crystal  space group  system  measured  functional  remark  result
SiGe  #156  +3.6% strain along the [11-20] axis, no transverse cell relaxation  Si0.5Ge0.5 (diamond-type random alloy, Fd-3m): highest zone-centre phonon = 490 cm⁻¹ (film, 300 K, Raman scattering)  Tersoff (force field)  without LO-TO splitting  ω$_{max}$(Γ) 487 cm^-1
3C-germanium carbide  -  -  -  r2SCAN  -  crystal density 5.886 g/cm3; mean distance to the closest neighbouring atom 1.979 Å; cell parameter a 4.571 Å; mean Ge-site bond distance (CN = 4) 1.979 Å
PbZr$_3$O$_4$Cl$_6$  #225  under 12 GPa pressure  -  r2SCAN+rVV10  doubtful  hole effective mass (harmonic mean over directions) 1.806 m_0
Ca$_3$Pb$_3$Nb$_4$S$_{16}$  #12  -  -  PBEsol  -  crystal density 4.027 g/cm3; mean distance to the closest neighbouring atom 2.379 Å; cell parameter a 16.83 Å; b lattice parameter 6.860 Å; length of lattice vector c 12.69 Å; ∠(a, c) of the conventional cell 113.7 degrees
RuNi$_2$Cu$_2$  #12  +1.5% biaxial strain parallel to (100)  -  CHGNet 0.3.0 (machine-learned potential)  -  energy relative to the unstrained structure 3.163 meV/atom; avg. in-plane stress (+ = tension) 2.396 GPa
MnRh$_3$B$_2$C$_2$  #187  -  -  LDA  -  enthalpy of formation 0.10 eV/atom
WTaIrPt  #25  -  -  LAK  -  mean density of states in a window of roughly ±0.2 eV centred on E$_F$ 0.618 states/eV per atom; average Fermi velocity 4.327 10⁵ m/s
SnGeBi$_2$Sb$_2$Se$_8$  #3  -  -  PBE  -  average volume per atom 29.1 Å³ per atom
InAl2  P-3m1  -  -  PET-MAD-S 1.6 (machine-learned potential)  -  isotropic shear modulus μ (Hill approximation) 11.39 GPa; polycrystalline Young's modulus (Hill) 32.30 GPa; C11 84.20 GPa; C12 60.15 GPa; C13 52.33 GPa; C33 95.20 GPa
Ti$_2$NBr  #187  -1% biaxial strain parallel to (0001)  -  PBE  -  mean density of states in a window of roughly ±0.2 eV centred on E$_F$ 0.635 states/eV per atom; average Fermi velocity 2.822 10⁵ m/s; energy relative to the unstrained structure 2.945 meV/atom; avg. in-plane stress (+ = tension) -3.447 GPa
manganous oxide (MnO)  #131  -  MnO (Fm-3m): volume = 10.99 Å³/atom (diffraction)  PET-OMat-S (machine-learned potential)  not the ground state  average volume per atom 14.0 Å³ per atom
MnFeCo$_3$Pt$_3$  #166  -  -  PET-OMat-S (machine-learned potential)  -  C44 76.70 GPa
TaW  #65  uniaxial strain ε = -3% along [100]  -  EAM (force field)  -  lowest optical-branch frequency at the BZ center (negative for an imaginary mode) 95.09 cm^-1
AgCuPdSn  #216  -  -  PET-OMat-S (machine-learned potential)  -  lowest optical-branch frequency at the BZ center (negative for an imaginary mode) 102.2 cm^-1
InGa$_2$AlS$_6$  #146  -  -  HSE06@PBE  -  calculated bandgap 1.95 eV
CrHfCN  Cm  -  -  revTPSS  -  magnetization M 0.00 μB/atom
Y2Sc3N5  R-3m  +1% biaxial strain in the (0001) plane  -  PET-OMat-S+D3(BJ) (machine-learned potential)  -  energy relative to the unstrained structure 3.137 meV/atom; avg. in-plane stress (+ = tension) 3.993 GPa
TaNb$_3$N$_4$  #187  -  -  PET-OMAD-S (machine-learned potential)  -  lowest optical-branch frequency at the BZ center (negative for an imaginary mode) 108.8 cm^-1
zirconium(IV) molybdate (ZrMo$_2$O$_8$)  #164  +0.75% biaxial strain parallel to (0001)  -  HSE06@PBE  -  calculated direct gap E$_g$,dir 4.958 eV
LiCoSc$_2$  #225  with the lattice vectors of LiRhSc$_2$  -  PBEsol  doubtful: differences from other cells or methods may come from unequal k-meshes, smearings or other settings  lowest optical-branch frequency at the BZ center (negative for an imaginary mode) 137.1 cm^-1
NbV$_3$O$_8$  #65  shear strain of +3.38% between the [001] and [010] directions  -  PBEsol  -  calculated bandgap 0.00 eV
silicon(IV) oxide (SiO$_2$)  #5  -  SiO2 (P42/mnm): optical gap = 8.75 eV (single crystal, 290 K, optical absorption threshold)  PBE0@PBE  -  calculated direct gap E$_g$,dir 8.245 eV
NaYAsBr  P4/mmm  -  -  LDA  doubtful  mean density of states in a window of roughly ±0.2 eV centred on E$_F$ 0.033 states/eV per atom
zinc monosulfide (ZnS)  #194  -  ZnS (sphalerite, F-43m): formation enthalpy = -202.9 kJ/mol (298 K)  PET-MAD-S 1.6 (machine-learned potential)  -  enthalpy of formation -0.70 eV/atom